Calculated properties

DFT (PBE) predicts that Ta2RuIrO8 (Cmmm) has a magnetization M of 0.07 μB per atom.
DFT (PBE) predicts that NiCu5 (R-3m) (lattice parameters set to PtCu5 values) has a N(E) within ~0.2 eV of E_F of 0.549 states/eV per atom.
BLYP gives Co2OS (P-6m2) (external pressure of 10 GPa) a N(E) within ~0.2 eV of E_F of 0.703 states/eV per atom and an average band velocity magnitude at E_F of 1.849 10⁵ m/s.
DFT (LDA) predicts that SrIn2SbP (P63mc) (+1.5% uniaxial strain along [0001]) (remark: doubtful: the gap is so narrow that the bands may be crossed or inverted) has a calculated E_g of 0.11 eV.
rev-vdW-DF2 gives Pt8In2As (P4/mmm) (remark: doubtful: it includes the strain energy of another functional's geometry) a heat of formation of -0.29 eV per atom.
AM05 gives HgSbSe2 (P3m1) a V/N of 32.2 Å3/atom.
SevenNet-l3i5 (machine-learned potential) gives anatase-type ZrO2 (I41/amd) a bulk elastic modulus of 175 GPa. Experimentally, ZrO2 (P21/c) has a bulk modulus of 159 GPa (powder, 298 K, synchrotron X-ray diffraction under hydrostatic pressure).
AM05 gives Li2TaNbO6 (R3) ((0001) biaxial strain, ε = +0.8%) a hole effective mass m_h* harmonically averaged over directions of 2.056 mₑ, a total energy per atom referenced to zero strain of 0.879 meV per atom and a mean in-plane normal stress in the tension-positive convention of 1.639 GPa.
revTPSS predicts that Zn3SiGe2N6 (C2/m) (remark: doubtful) has a conduction-band effective mass of 0.38 mₑ.
DFT (PBEsol) gives HfO2 (Pca2_1) a hole effective mass m_h* harmonically averaged over directions of 1.892 mₑ.
PBE+D3(BJ) gives HfZrTa2Te8 (P2/m) (+2.4% uniaxial strain along [010]) a N(E) within ~0.4 eV of E_F of 0.478 states/eV per atom, a total energy per atom referenced to zero strain of 3.744 meV per atom and a uniaxial stress (tension positive) of 1.724 GPa.
DFT (PBE) predicts that MgSn3O4 (P4/mmm) has a theoretical density of 5.218 g/cc, a mean nearest-neighbour distance of 2.219 Å, a lattice parameter a of 3.352 Å, a c-axis lattice parameter of 12.59 Å and a ⟨d_NN⟩ (Mg site, 6-fold coordination) of 2.230 Å.
DFT (PBEsol) predicts that Co3Cu3Sb2 (P4mm) has a heat of formation of 0.12 eV per atom.
rVV10 predicts that GeF2 (P2_12_12_1) ((100) biaxial strain, ε_∥ = -4.5%, ε_⊥ = 0) has a calculated lowest direct bandgap of 4.364 eV.
DFT (LDA) predicts that Rb2Au2I5Cl (Cm) has a conduction-band effective mass of 0.23 mₑ.
DFT (PBE) predicts that Rb4TiPtBr12 (P-3m1) ((0001) biaxial strain, ε = +1.6%) has a calculated lowest direct bandgap of 1.424 eV.
HSE06@PBE predicts that AgLiZnS2 (I-4m2) (lattice parameters set to KLiZnS2 values) has a calculated E_g of 1.33 eV.
DFT (PBE) gives SnWO5 (Pmc2_1) ((100) biaxial strain, ε = +0.8%) a conduction-band effective mass of 0.79 mₑ.
DFT (PBE) gives MgHg3 (Pm-3m) a N(E) within ~0.2 eV of E_F of 0.349 states/eV per atom and an average band velocity magnitude at E_F of 11.51 10⁵ m/s.
PBE+D3(BJ) gives HfSn3S2Se6 (P3m1) a heat of formation of -0.66 eV per atom.
DFT (PBEsol) predicts that Ga3Al2As4Sb (R3m) (-0.8% biaxial strain in the (0001) plane) has a lattice parameter a of 4.045 Å, a c-axis lattice parameter of 50.23 Å, a theoretical density of 4.789 g/cc, a mean nearest-neighbour distance of 2.470 Å, a min. Ga–1NN distance of 2.454 Å and a maximum distance from Ga to its first-shell neighbors of 2.635 Å.
DFT (PBE) predicts that rock-salt MgS (Fm-3m) (at 10 GPa) (remark: without LO-TO splitting) has a highest Γ-point phonon frequency of 301 cm-1. Experimentally, MgS (Fm-3m) at ambient pressure has a highest zone-centre phonon of 240 cm⁻¹ (infrared spectroscopy).
DFT (r2SCAN) predicts that 4H-Ge (P6_3/mmc) ((10-10) biaxial strain, ε = -1.5%) (remark: without LO-TO splitting) has a highest Γ-point phonon frequency of 308 cm-1. When unstrained Ge (diamond cubic, Fd-3m) is measured, the highest zone-centre phonon is 300.5 cm⁻¹ (300 K, micro-Raman spectroscopy).
PET-OMat-S+D3(BJ) (machine-learned potential) gives tsumoite (BiTe) a V/N of 33.9 Å3/atom. When it is measured, the volume is 33.94 Å³/atom (diffraction).
SevenNet-l3i5 (machine-learned potential) predicts that δ-Al3Ni2 (P-3m1) (under uniaxial strain of +1.6% in the [0001] direction) has a V/N of 13.9 Å3/atom.
HSE06@PBE predicts that Ruddlesden-Popper Ba2PbO4 (I4/mmm) (external pressure of 5 GPa) has a calculated E_g of 2.47 eV. In experiments on Ba2PbO4 (I4/mmm) at ambient pressure, the band gap is 1.45 eV (powder, diffuse reflectance).
WC gives Ti2InC (P6_3/mmc) a N(E) within ~0.2 eV of E_F of 0.316 states/eV per atom.
DFT (PBEsol) gives InAlSb2 (P-4m2) (remark: without LO-TO splitting) a highest Γ-point phonon frequency of 308 cm-1.
AM05 predicts that ZnCdGaAl3O8 (R3m) has a conduction-band effective mass of 0.30 mₑ.
DFT (PBEsol) gives HfTiN2 (P3m1) (under uniaxial strain of -0.5% in the [1-100] direction) a V/N of 10.3 Å3/atom.
SevenNet-l3i5 (machine-learned potential) gives Al2Cu (I4/mmm) (external pressure of 12 GPa) (remark: doubtful: it relaxed to a cell whose proportions differ from the given one's by over 8%) a V/N of 13.1 Å3/atom. When Al2Cu (I4/mcm) at ambient pressure is measured, the volume is 14.96 Å³/atom (diffraction).
DFT (PBE) gives MgMnO2 (P3m1) (remark: not the ground state; without LO-TO splitting) a highest Γ-point phonon frequency of 499 cm-1.